Relaxed structures from a DFT study of GaN (P63mc) with In on 1.39% of the Ga sites (6.1×10²⁰ cm⁻³); periodic array of neutral dopants, at the undoped r2SCAN lattice

They can include metastable forms, forms that only their symmetry keeps from distorting, and reference structures, such as a clean host or a free molecule. Many lattices were held, and may come from another functional.

A doped cell (71 Ga, 1 In and 72 N atoms), relaxed in r2SCAN on the undoped crystal's lattice:
144
Lattice="0 11.0292 0 -9.5516 5.5146 0 0 0 15.5533" pbc="T T T"
Ga 0 1.838 0.01
Ga -4.776 4.596 -0.001
Ga 0 7.352 -0.001
Ga -4.775 10.11 -0.001
N -1.602 4.604 1.938
N -6.355 7.358 1.938
N -3.184 7.353 1.945
N -7.949 10.118 1.938
N -1.594 10.097 1.938
N -6.368 12.867 1.945
N -3.196 12.872 1.938
N -7.958 15.612 1.938
N 0 1.838 1.977
N -4.776 4.596 1.951
N 0 7.352 1.951
N -4.775 10.11 1.951
Ga -3.183 3.676 2.587
Ga 0 3.706 2.564
Ga -7.934 6.419 2.564
Ga -4.77 6.433 2.588
Ga -1.594 6.439 2.588
Ga -6.368 9.191 2.587
Ga -3.187 9.187 2.588
Ga 0 9.191 2.587
Ga -4.781 11.948 2.588
Ga -1.618 11.934 2.564
Ga -7.958 11.953 2.588
Ga -6.364 14.701 2.588
N -3.176 3.672 4.544
N 0 3.824 4.495
N -7.832 6.36 4.495
N -4.751 6.425 4.541
N -1.597 6.46 4.541
N -6.375 9.187 4.544
N -3.204 9.174 4.541
N 0 9.2 4.544
N -4.801 11.939 4.541
N -1.72 11.875 4.495
N -7.955 11.975 4.541
N -6.347 14.688 4.541
In 0 1.838 5.182
Ga -4.77 4.592 5.181
Ga -1.605 4.632 5.182
Ga -6.33 7.346 5.182
Ga -3.184 7.353 5.187
Ga 0 7.36 5.181
Ga -7.947 10.147 5.182
Ga -4.782 10.107 5.181
Ga -1.617 10.081 5.182
Ga -6.368 12.867 5.187
Ga -3.222 12.86 5.182
Ga -7.934 15.596 5.182
N -7.957 4.596 7.139
N -4.773 4.594 7.137
N -1.59 4.598 7.139
N -6.367 7.35 7.139
N -3.184 7.353 7.141
N 0 7.356 7.137
N -7.961 10.112 7.139
N -4.778 10.109 7.137
N -1.595 10.111 7.139
N -6.368 12.867 7.141
N -3.185 12.865 7.139
N 0 1.838 7.293
Ga -6.365 3.675 7.779
Ga -3.181 3.675 7.778
Ga 0 3.697 7.816
Ga -7.942 6.424 7.816
Ga -4.773 6.432 7.779
Ga -1.592 6.437 7.779
Ga -6.371 9.189 7.778
Ga -3.187 9.19 7.779
Ga 0 9.194 7.778
Ga -4.778 11.947 7.779
Ga -1.61 11.938 7.816
Ga -7.96 11.951 7.779
N -6.367 3.676 9.731
N -3.182 3.675 9.733
N -4.775 6.433 9.731
N -1.592 6.435 9.731
N -6.37 9.19 9.733
N -3.185 9.19 9.731
N 0 9.193 9.733
N -7.959 11.949 9.731
N -4.777 11.948 9.731
N 0 3.689 9.76
N -7.949 6.428 9.76
N -1.602 11.942 9.76
Ga 0 1.838 10.371
Ga -4.775 4.595 10.367
Ga -1.596 4.6 10.381
Ga -6.362 7.354 10.381
Ga -3.184 7.353 10.368
Ga 0 7.354 10.367
Ga -7.956 10.115 10.381
Ga -4.776 10.11 10.367
Ga -1.594 10.104 10.381
Ga -6.368 12.867 10.368
Ga -3.19 12.869 10.381
Ga -7.958 15.619 10.381
N -3.186 1.839 12.331
N 0 1.838 12.326
N -4.776 4.596 12.319
N -1.594 4.597 12.331
N -6.366 7.354 12.331
N -3.184 7.353 12.32
N 0 7.352 12.319
N -7.958 10.111 12.331
N -4.775 10.11 12.319
N -1.592 10.108 12.331
N -6.368 12.867 12.32
N -7.959 15.623 12.331
Ga -1.591 0.92 12.965
Ga -6.365 3.675 12.96
Ga -3.187 3.678 12.962
Ga 0 3.675 12.965
Ga -7.961 6.434 12.965
Ga -4.773 6.432 12.96
Ga -1.592 6.437 12.96
Ga -6.365 9.193 12.962
Ga -3.186 9.19 12.96
Ga 0 9.187 12.962
Ga -4.778 11.947 12.96
Ga -7.96 11.951 12.96
N -1.591 0.919 14.919
N -6.364 3.675 14.91
N -3.187 3.678 14.91
N 0 3.676 14.919
N -7.96 6.434 14.919
N -4.773 6.432 14.91
N -1.591 6.437 14.91
N -6.365 9.193 14.91
N -3.187 9.19 14.91
N 0 9.188 14.91
N -4.779 11.946 14.91
N -7.96 11.952 14.91
Ga -3.19 1.84 15.544
Ga -1.597 4.599 15.544
Ga -6.362 7.355 15.544
Ga -3.184 7.353 15.549
Ga -7.955 10.114 15.544
Ga -1.593 10.104 15.544
Ga -6.368 12.867 15.549
Ga -7.959 15.619 15.544
